DFT results

crystal	space group	system	lab value	method	remark	theoretical bandgap energy [eV]
tetradymite-type Sb₂SeTe₂	R3̄m, rhombohedral	-	band gap = 0.34 eV (296 K, optical transmission)	BEEF-vdW	-	0.29
cubic BiErPd	F4̄3m, cubic	-	-	rVV10	4f levels left out	0.00
Cs2ZnGe3S8	P21/c	-	Cs2ZnGe3S8 (phase not stated): band gap = 3.32 eV	AM05	-	2.21
tetragonal scheelite bismuth vanadate	-	geometry optimized with r2SCAN	-	CAM-B3LYP	-	6.17
monoclinic BaIn₂O₄	P2₁/c, monoclinic	geometry optimized with r2SCAN	band gap = 2.8 eV (monoclinic, powder, diffuse reflectance)	r2SCAN0	-	3.77
orthorhombic BaBr2	Pnma	-	-	r2SCAN+rVV10	-	4.66
rock-salt SrS	Fm-3m	on the r2SCAN+rVV10 structure	band gap = 4.1 eV (298 K)	GLLB-SC	-	4.95
orthorhombic silver niobate (AgNbO₃)	Pbcm, orthorhombic	geometry optimized with r2SCAN	band gap = 2.8 eV (polycrystal, UV-vis absorption)	CAM-B3LYP	-	6.26
Na2MnGe2Se6	I4/mcm	on the r2SCAN+rVV10 structure	optical gap = 1.93 eV (an indirect gap, at an unstated temperature, by UV-vis-NIR spectroscopy)	HLE17	-	1.75
CdSc2S4	Fd-3m	on the r2SCAN structure	optical gap = 2.3 eV (spinel, optical absorption)	DD-RSH-CAM with spin-orbit coupling	-	2.44
iridarsenite (iridium diarsenide)	-	geometry optimized with r2SCAN	optical gap = 1.0 eV (298 K, approximate)	G₀W₀@r2SCAN, plus r2SCAN's shift by spin-orbit coupling	-	1.17
orthorhombic Al₂H₂O₆Si	Pnma, orthorhombic	-	-	revPBE+D3	-	5.46